Calculations on RhSb$_2$ (rhodium diantimonide) (P2$_1$/c) with r2SCAN meta-GGA yield a mean atomic volume of 22.2 Å^3/atom. As measured, it has a volume of 21.58 Å³/atom (diffraction). Calculations on Nd$_2$LiRbS$_4$ (Cmcm) with HSE06 hybrid DFT (remark: 4f levels left out) yield a calculated bandgap of 2.62 eV. With r2SCAN+rVV10, we obtain for Al$_2$SrPo$_4$ (Cccm) a minimum aluminum–polonium bond distance d$_{min}$ of 2.72 angstrom and a minimum strontium–polonium bond distance d$_{min}$ of 3.55 angstrom. Calculations on the 121Sb Mössbauer spectrum of Ca4GeSb (P4/mmm) with r2SCAN meta-GGA yield a Sb isomer shift relative to InSb of 1.82 mm/s, a Sb quadrupole coupling constant of -0.18 mm/s, a principal EFG component V$_{zz}$ at the Sb site of 0.40 ×10²¹ V/m² and a η of the EFG at Sb of 0.00. With r2SCAN+rVV10, we obtain for Ca$_4$GeSe$_5$ (I4) a stiffness coefficient c$_{16}$ of -13.5 GPa. Calculations on AuCo$_2$Zr$_2$ (P4/mbm) with r2SCAN meta-GGA yield an unscreened Drude plasma energy of 3.15 eV, a lowest principal unscreened plasma frequency of 2.95 eV, a lowest plasmon energy of 13.92 eV, a solar absorptance α$_s$ (opaque) of 44 %, a visible light transmittance of a 10 nm film of 18 % and a width of the photon-energy range with hyperbolic dispersion of 0.00 eV. Calculations on Au$_2$Ag$_7$Pt$_2$ (C2/m) with r2SCAN meta-GGA yield a Pt 5d contribution to N(E$_F$) in states per eV per Pt atom of 0.42, an Ag 4d contribution to N(E$_F$) in states per eV per Ag atom of 0.049 and an Au 5d contribution to N(E$_F$) in states per eV per Au atom of 0.087. With r2SCAN+rVV10, we obtain for MgRb$_2$IBr$_3$ (Immm) a calculated minimum vertical gap between the valence and conduction bands of 4.38 eV and a calculated fundamental gap including spin–orbit effects of 3.91 eV. Calculations on Pu$_2$CeSr$_3$N$_6$ (C2/m) with r2SCAN meta-GGA yield a magnetic moment of 0.67 μB per atom. With r2SCAN meta-GGA, we obtain for AlPt$_2$La (Pnma) a mean La Bader volume of 20.7 Å^3, a mean Pt Bader volume of 28.0 Å^3 and a mean Al Bader volume of 6.4 Å^3. Calculations on Ca2Rh3Bi (R-3m) with r2SCAN meta-GGA yield a principal EFG component V$_{zz}$ at the Bi site of -15.3 ×10²¹ V/m², a η of the EFG at Bi of 0.00, a magnitude of the Bi quadrupole coupling constant of 157 MHz and a highest nuclear quadrupole resonance frequency of bismuth of 26.1 MHz. Calculations on La$_2$Sb$_5$ (P2$_1$/m) with r2SCAN+rVV10 yield a mean La Bader volume of 23.4 Å^3 and a mean Sb Bader volume of 35.5 Å^3. Calculations on Ca3Ni2Zn7 (R-3m) with r2SCAN meta-GGA yield a mean Ca Bader volume of 14.3 Å^3, a mean Ni Bader volume of 15.8 Å^3 and a mean Zn Bader volume of 19.3 Å^3. Calculations on TaNbS4 (P-6m2) with r2SCAN+rVV10 yield a position of the reflectivity dip of 610 nm and a reflectivity at the dip wavelength of 27 %. With r2SCAN meta-GGA, we obtain for BaTi4(PO4)6 (R-3) a principal EFG component V$_{zz}$ at the Ba site of -24.4 ×10²¹ V/m², a η of the EFG at Ba of 0.00, a magnitude of the Ba quadrupole coupling constant of 139 MHz, a highest nuclear quadrupole resonance frequency of barium of 69.6 MHz, a principal EFG component V$_{zz}$ at the P site of 0.77 ×10²¹ V/m² and a η of the EFG at P of 0.59. Calculations on Rh3Ir5 (Pmm2) with r2SCAN meta-GGA yield a stiffness coefficient c$_{44}$ of 243 GPa, a stiffness coefficient c$_{55}$ of 244 GPa and a stiffness coefficient c$_{66}$ of 167 GPa. Calculations on AuAgO$_2$ (Pmna) with r2SCAN meta-GGA yield an energy separation between the two highest valence bands of 0.64 eV. With r2SCAN+rVV10, we obtain for C11H8BrN3O3 (P21) a n(C 2p) per atom summed over filled states of 2.6, a VBM-referenced center of mass of the occupied C 2p partial DOS of -5.35 eV, a n(H 1s) per atom summed over filled states of 0.6, a VBM-referenced center of mass of the occupied H 1s partial DOS of -6.53 eV, a n(O 2p) per atom summed over filled states of 4.3 and a VBM-referenced center of mass of the occupied O 2p partial DOS of -4.70 eV. Calculations on Hg$_5$SeS$_4$ (P3m1) with r2SCAN+rVV10 yield a bulk modulus of 59 GPa. Calculations on InZn$_6$Y$_2$ (P$\bar{3}$m1) with r2SCAN meta-GGA yield a ρλ figure of merit along the worst transport axis of 13.4 ×10⁻¹⁶ Ω m². With r2SCAN+rVV10 shifted to the HSE06 gap, we obtain for TaTe$_2$Br$_6$ (P$\bar{1}$) a calculated onset–gap separation (E$_{onset}$ − E$_{gap}$) of 0.06 eV, an optical absorption edge at 10 μm⁻¹ (direct transitions only) of 1.56 eV, an absorption coefficient at 589 nm from direct transitions of 8.9 per μm and an ideal PCE at 0.5 μm absorber thickness (direct transitions only) of 31.7 %. Calculations on ZnAu$_5$Mg$_2$ (Pbam) with r2SCAN meta-GGA yield an interband part of Im ε(ω) at a photon energy of 3 eV of 5.3 and an interband part of Im ε(ω) at a photon energy of 5 eV of 3.8. With r2SCAN meta-GGA, we obtain for Zn$_2$Cu (C2/m) a Cu 3d contribution to N(E$_F$) in states per eV per Cu atom of 0.073 and a Zn 3d contribution to N(E$_F$) in states per eV per Zn atom of 0.006. Calculations on Zn2In3 (P63/mmc) with r2SCAN meta-GGA yield a ρλ figure of merit along the worst transport axis of 13.3 ×10⁻¹⁶ Ω m².